First-principles data

We ran r2SCAN meta-GGA on the magnesium palladium oxide MgPd₃O₄ (P4̄3n) and found that its average volume per atom is 11.4 Å³/atom.
We ran r2SCAN+rVV10 on RbBeP (P21/m) and found that its average volume per atom is 25.6 Å³/atom.
We ran HSE06 hybrid DFT on scheelite-type LaAsO₄ and found that its calculated E_gap is 6.28 eV.
When the thallium platinum sulfide Tl₂Pt₃S₄ (Immm) is calculated with r2SCAN+rVV10, the calculated density is 10.06 g/cc, the E_compound − E_competing phases is 19 meV atom⁻¹ and the E_coh is 4.42 eV/atom.
When the cesium gold selenide CsAu₃Se₂ (P3̄m1) is calculated with DFT (PBE), the calculated density is 7.05 g/cc, the E_compound − E_competing phases is -39 meV atom⁻¹ and the E_coh is 3.01 eV/atom.
When the lithium tantalum molybdenum oxide LiTaMoO₆ (R3) is calculated with r2SCAN meta-GGA, the average volume per atom is 11.6 Å³/atom.
We ran r2SCAN meta-GGA on Ce2Mn9Fe8 (R-3m) and found that its net spin moment is 0.19 Bohr magnetons per atom.
When the vanadium cobalt nickel silicide V₂Co₃NiSi₂ (Pn3̄m) is calculated with r2SCAN meta-GGA, the net spin moment is 0.55 Bohr magnetons per atom.
When FePdTeO6 (P312) is calculated with r2SCAN+U, the maximum local moment m_max is 3.55 μ_B, the magnetisation μ0M is 0.00 T and the E(lowest non-FM order) − E(FM) is -2 meV per magnetic atom.
When Na2AuBi (Cmcm) is calculated with r2SCAN meta-GGA, the q_Bader(Au) is -0.71 e.
We ran r2SCAN meta-GGA on ScIr2B2 (Fddd) (no spin) and found that its calculated density is 10.86 g/cc, its E_coh is 6.85 eV/atom and its DOS at the Fermi level is 0.51 per eV per atom.
When the sodium silver fluoride NaAgF₄ (C2/m) is calculated with r2SCAN meta-GGA, the ΔHf is -1.87 eV/atom.
When the iron nickel arsenide Fe₃Ni₄As₄ (P4̄3m) is calculated with r2SCAN meta-GGA, the net spin moment is 1.09 Bohr magnetons per atom.
We ran r2SCAN+D4 on YCuS2 (P21/c) and found that its ΔHf is -1.62 eV/atom.
When Bi2Ge3Te6 (R-3m) is measured, the band gap is 0.24 eV (0 K, intrinsic conductivity against temperature). When Bi₂Ge₃Te₆ (R3m) is calculated with r2SCAN+rVV10, the calculated E_gap is 0.29 eV.
As measured, CsSnCl3 (monoclinic, P21/c) has a density of 3.45 g/cm³ (single crystal, directly measured density). When the cesium tin chloride CsSnCl₃ (P3̄m1) is calculated with DFT (PBE), the calculated density is 2.65 g/cc, the E_compound − E_competing phases is 58 meV atom⁻¹ and the E_coh is 3.08 eV/atom.
We ran r2SCAN meta-GGA on BaAu4Ga4 (I422) and found that its net spin moment is 0.00 Bohr magnetons per atom.
We ran r2SCAN+U on Al₃CrO₅(OH)₂ (Cc) and found that its average volume per atom is 7.8 Å³/atom.
In experiments on Nd2O3 (P-3m1), the band gap is 4.4 eV (optical measurement). We ran HSE06 hybrid DFT on the neodymium oxide Nd₂O₃ (P3̄m1) (remark: 4f levels left out) and found that its calculated E_gap is 5.32 eV.
We ran r2SCAN meta-GGA on intermetallic Y₂ScIr (P2₁/c) and found that its net spin moment is 0.08 Bohr magnetons per atom.
We ran HSE06 hybrid DFT on the thallium thulium bismuth telluride Tl₅Tm₂Bi₃Te₁₀ (Cmcm) (remark: 4f levels left out) and found that its calculated E_gap is 1.13 eV.
When the iron zirconium fluoride FeZrF₆ (R3̄) is calculated with r2SCAN meta-GGA, the net spin moment is 0.00 Bohr magnetons per atom.
We ran r2SCAN meta-GGA on Y₃CHSe₂ (P6₃/mmc) and found that its ΔHf is -1.51 eV/atom.
When Ti5Si3 (P63/mcm) is measured, the volume is 15.57 Å³/atom (diffraction). When D88 Ti₅Si₃ is calculated with r2SCAN meta-GGA, the average volume per atom is 15.3 Å³/atom.